| Compound | Space group | Case | measured | Functional | Result |
|---|---|---|---|---|---|
| orthorhombic FeNi2O4 | Cmmm | - | - | DFT (r2SCAN) | shear modulus μ 75 GPa; modulus of elasticity in tension 193 GPa |
| monoclinic Ag6BaGe4Mg2O12 | C2/m | - | - | DFT (r2SCAN) | E_form -1.67 eV atom⁻¹ |
| MnO2 | Pbcn | - | - | hybrid DFT (HSE06) | net magnetic moment μ 0.00 Bohr magnetons per atom |
| monoclinic B3HN2O | Cm | - | - | the Bethe-Salpeter equation (on r²SCAN's bands) | E_b^BSE (lowest singlet exciton) 1.644 eV; energy of the first bright exciton relative to the lowest singlet exciton 0.000 meV; E(first non-dark singlet) − E(S_1) 0.000 meV; total oscillator strength of the first bright excitonic transition 7.94 per nm³; oscillator strength f of the lowest-energy bright exciton, maximized over light polarization 23.8 per nm³; energy of the lowest singlet exciton relative to the lowest triplet 144.6 meV |
| orthorhombic CaGeN2 | Pna21 | - | - | r²SCAN, for one domain at 0 K | absolute value of the piezoelectric charge constant d_33 along the c axis 13.9 pC/N |
| rock-salt CaPo | - | - | - | DFT-PBEsol | E_form -1.38 eV atom⁻¹ |
| chalcopyrite CuAlS2 | I-42d | - | - | DFT (r2SCAN) | E_form -0.98 eV atom⁻¹ |
| rhombohedral Co3CuNi3Si14 | R3 | - | - | DFT (r2SCAN) | bulk modulus K 176 GPa |
| orthorhombic Li2O5Si2 | Imm2 | - | - | hybrid DFT (HSE06) | calculated minimum direct band gap 6.42 eV |
| LiMg11HgAu5Al6O24 | P-1 | - | - | hybrid DFT (HSE06) | calculated E_g 2.08 eV |
| orthorhombic PbSe2Sn2Te | Pnma | temperature: 600, bands: hse06, carriers: electrons, doping: 19 | - | r²SCAN's bands fitted to HSE06's (with spin-orbit coupling) | input bandgap (HSE06+SOC) 0.62 eV |
| (01-14)-oriented trigonal Be4Ge4Hf3Sc surface | P-3m1 | - | - | DFT-PBEsol | workfunction 4.34 eV |
| rock-salt SeSn | - | - | volume = 27.27 Å³/atom (diffraction) | hybrid DFT (HSE06) | mean atomic volume 27.1 A^3/atom |
| Zr3N2 | Pnma | - | - | DFT (r2SCAN) | bulk modulus K 192 GPa |
| rhombohedral Mg3O4V | R-3m | temperature: 300 | - | Boltzmann equation in PET-OMat, on a structure that the potential relaxed and DFT didn't | orientationally averaged κ_ph at room temperature from the BTE with MLIP force constants 18.55 W m-1 K-1; κ_ph at room temperature along the most thermally conductive direction, from the BTE using a machine learning potential (MLP) 20.93 W m-1 K-1; MLIP-BTE phonon thermal conductivity at room temperature, minimised over all directions 13.79 W m-1 K-1; ratio of largest to smallest principal lattice thermal conductivity at room temperature from the phonon Boltzmann equation with a machine-learnt potential 1.52; average isotopically pure lattice thermal conductivity at room temperature (BTE, machine-learning potential) 19.52 W m-1 K-1; avg. phonon linewidth/frequency (300 K, BTE, ML potential) 1.05 % |
| Al6WO12 | P1 | - | - | hybrid DFT (HSE06) | net magnetic moment μ 0.00 Bohr magnetons per atom |